Computed values

r²SCAN gives Mg5OSe4 in Immm, no. 71 a cell volume per atom of 18 Å3/atom.
LDA gives ordered Cs0.5K2.5Sb in P3m1, no. 156 a cell volume per atom of 40 Å3/atom.
PET-MAD-S 1.6 (machine-learned potential) predicts that TaTiNb4Ge4 in P4/m, no. 83 (+0.75% biaxial strain in the (110) plane) has a cell volume per atom of 17 Å3/atom.
vdW-DF predicts that ordered GaAs0.4Sb0.6 in R3m, no. 160 (+0.75% biaxial strain in the (0001) plane) has a cell volume per atom of 30 Å3/atom.
PBEsol gives Hf2AuAl in I4/mmm, no. 139 a cell volume per atom of 18 Å3/atom.
rev-vdW-DF2 predicts that LuHI2 in P6_3/mmc, no. 194 has a cell volume per atom of 25 Å3/atom.
optB88-vdW gives LiH in P63/mmc a cell volume per atom of 10 Å3/atom. Experimentally, LiH (Fm-3m) has a volume of 8.45 Å³/atom (diffraction).
PET-OMat-S (machine-learned potential) gives orthorhombic SrZrO3 in Pnma, no. 62 (+3% biaxial strain in the (100) plane) a cell volume per atom of 15 Å3/atom. When unstrained SrZrO3 (Pnma) is measured, the volume is 13.79 Å³/atom (diffraction).
r²SCAN gives hcp Al (at 5 GPa) a cell volume per atom of 15 Å3/atom. Measurements on Al (Fm-3m) at ambient pressure find a volume of 16.41 Å³/atom (diffraction).
r²SCAN predicts that UAg2Ge2 in I4/mmm, no. 139 has a cell volume per atom of 20 Å3/atom.
MACE-MPA-0 (machine-learned potential) predicts that Sr2Ag2PtO2Se2 in I4/mmm (remark: doubtful: it relaxed to a cell whose proportions differ from the given one's by over 8%) has a cell volume per atom of 19 Å3/atom.
r²SCAN predicts that Pb7SSe4Te2 in R-3m (+1.6% uniaxial strain along [11-20]) has a cell volume per atom of 31 Å3/atom.
PBEsol predicts that MgV2O6 in P-31m has a cell volume per atom of 10 Å3/atom. Experiment gives MgV2O6 (C2/m) a volume of 11.28 Å³/atom (diffraction).
PBEsol gives BaSr5Au4Zn4As8 in C2/m (at 0.5 GPa) a cell volume per atom of 24 Å3/atom.
rev-vdW-DF2 gives Ta2ZnBr6 in C2/m a cell volume per atom of 24 Å3/atom.
SCAN gives Ge2Si in I4/mmm, no. 139 (started as I4/mmm) a cell volume per atom of 19 Å3/atom.
r²SCAN predicts that In2Al2SeS3 in C2/m (C2/m order with 40% unlike pairs) has a cell volume per atom of 27 Å3/atom.
PET-OMat-S (machine-learned potential) predicts that Ni2Ge in P-62m (-1% biaxial strain in the (0001) plane) has a cell volume per atom of 12 Å3/atom.
PBEsol predicts that KRbLa2O4 in P-6m2, no. 187 has a cell volume per atom of 19 Å3/atom.
PET-OMat-S+D3(BJ) (machine-learned potential) gives Cd2Zn3S2Te3 in R3m, no. 160 (-1% biaxial strain in the (0001) plane) a cell volume per atom of 27 Å3/atom.
r²SCAN gives Ti4Ru2NiAl9 in P4mm, no. 99 a cell volume per atom of 15 Å3/atom.
r²SCAN gives Si5Ge4Sn in Imm2 (-1.2% uniaxial strain along [001]) a cell volume per atom of 22 Å3/atom.
r2SCAN+D3(BJ) gives C4H6N2Te2Ge in Pmmn, no. 59 a cell volume per atom of 16 Å3/atom.
r²SCAN gives ZrGe in F-43m, no. 216 a cell volume per atom of 29 Å3/atom.